Calculated properties

copper metasilicate [Pmma, #51], Mg substitutional on Si (Mg_Si), substituted fraction x = 1/8 by hybrid DFT (HSE06) (remark: not the ground state) → calculated widest gap near the Fermi level 1.641 eV, calculated gap between filled and empty levels 1.160 eV, net spin moment of the cell 6 μB, largest spin moment on one atom 0.755 μB; vs lab value: undoped CuSiO3 (dehydrated dioptase, R-3): band gap = 3.52 eV (powder, 300 K, UV-VIS reflectance)
Cu4Hg2ISn2Te7 [Cm, #8], widely separated impurity pair by DFT (r2SCAN) → calculated gap between filled and empty levels 0.000 eV
Cs4O6SSe [P3m1, #156] by DFT-PBEsol → energy of mixing from Cs2SO3 and Cs2SeO3 in the P-3m1 structure 0.963 meV/atom
AgAlZr [P31m, #157], neutral Ag monovacancy (V_Ag) (next to 6 Al and 3 Zr), calculated in a cell of 27 atoms by MS-B86bl → density of states within about 0.4 eV of the Fermi level 0.576 states/eV per atom
SnCoGe [F-43m], (110) surface, 6.2 Å film by DFT (r2SCAN) (remark: doubtful: the k-mesh, or the interpolation on it, may be too coarse) → density of states within about 0.2 eV of the Fermi level 0.702 states/eV per atom
Ag4BiO4S4Sb3 [I4mm, #107] by rev-vdW-DF2 (remark: doubtful: the cell and its end members may not have kept one structure) → energy of mixing from AgBiOS and AgSbOS in the P4/nmm structure -5.596 meV/atom
(100)-oriented ScSnZn surface [Pnma, #62], slab thickness = 13.3 Å by HSEsol (remark: doubtful: it includes the strain energy of another functional's geometry) → surface energy 1.37 J/m2
N2VZr [P4/mmm, #123] by DFT (LDA) → density of states within about 0.4 eV of the Fermi level 0.779 states/eV per atom, spin polarisation near the Fermi level 31.62 %, largest spin moment on one atom 0.838 μB
(100)-oriented As2CsNaPt surface [Cmcm, #63], slab thickness = 13.6 Å by rMS-RPBEl → ionization energy 2.45 eV
(110)-oriented Hf3Ni2Ta surface [Fmm2, #42], slab thickness = 4.4 Å by DFT (r2SCAN) → mean distance to the nearest neighbour 2.501 Å, distance between the film's outermost nuclei 3.131 Å, shortest distance between two atoms 2.411 Å
(100)-oriented potassium tin tribromide surface [Cmcm, #63], slab thickness = 4.3 Å by DFT (LDA) → electron affinity 3.03 eV
Ba2MgO6Ru [Fm-3m, #225], Mo substitutional on Ru (Mo_Ru), substituted fraction x = 1/4 by DFT (r2SCAN) (remark: not the ground state) → substitution energy -5.17 eV
antifluorite potassium hexabromoiridate(IV), (111) facet, slab thickness = 11.7 Å by HISS+SOC (remark: doubtful: it includes the strain energy of another functional's geometry) → surface energy 0.06 J/m2
AsPSrTl2 [P1, #1] by DFT (r2SCAN) → energy of formation -0.50 eV/atom
YCoRuGe2 [I-4m2], (100) surface, 4.0 Å film by PBEsol+SOC → work function 4.41 eV
Al2BInP4 [Amm2, #38], Be substitutional on B (Be_B), substituted fraction x = 1/4 by PET-MAD-S 1.6 (machine-learned potential) → substitution energy -1.41 eV